Simulation summary

According to PBEsol, the (001) surface of MnP-type IrSi in Pnma (12.5 Å film) has a density of states within about 0.2 eV of the Fermi level of 0.456 states/eV per atom.
According to PBE, a bromine atom occupying a sulfur lattice site in SnS2 (tin disulfide) in I41/amd (1 of 16 replaced) has a substitution energy of -0.2 eV.
According to r2SCAN+rVV10, a neutral W interstitial in WMoS4 in P-3m1 (36-atom cell, from the pure elements) (remark: doubtful: it includes the strain energy of another functional's geometry) has a formation energy of 5.3 eV.
According to PBE, a germanium atom occupying a silicon lattice site (6-fold site) in spinel silicon nitride (1 of 12 replaced) has a lattice constant a of 7.853 Å, a mean distance from the doped site to its 6 nearest neighbours of 1.971 Å and a change in volume per atom of 1.668 %.
According to PBEsol, a copper atom occupying a gold lattice site in AuMg5 in R32 (1 of 4 replaced) has a lattice constant a of 5.285 Å, a lattice constant c of 14.67 Å, a mean distance from the doped site to its 12 nearest neighbours of 3.015 Å and a change in volume per atom of -0.281 %.
According to PBEsol, a (10-10)-oriented surface of HgS (mercury sulfide) in P63mc (thickness t = 10.8 Å) has an electron affinity of 5.0 eV.
According to PBEsol, Sn substituting for Al in GaAlO3 in R3c (1 in 8) has a calculated widest gap near the Fermi level of 3.185 eV and a calculated gap between filled and empty levels of 0.000 eV. Measurements on GaAlO3 (alloy, R-3c) find a band gap of 6.45 eV (film, XPS energy-loss onset).
At the PBEsol level, Ga2ScAlO6 in P1 (remark: doubtful) shows a hole mass (harmonic mean over directions) of 3.292 m_e.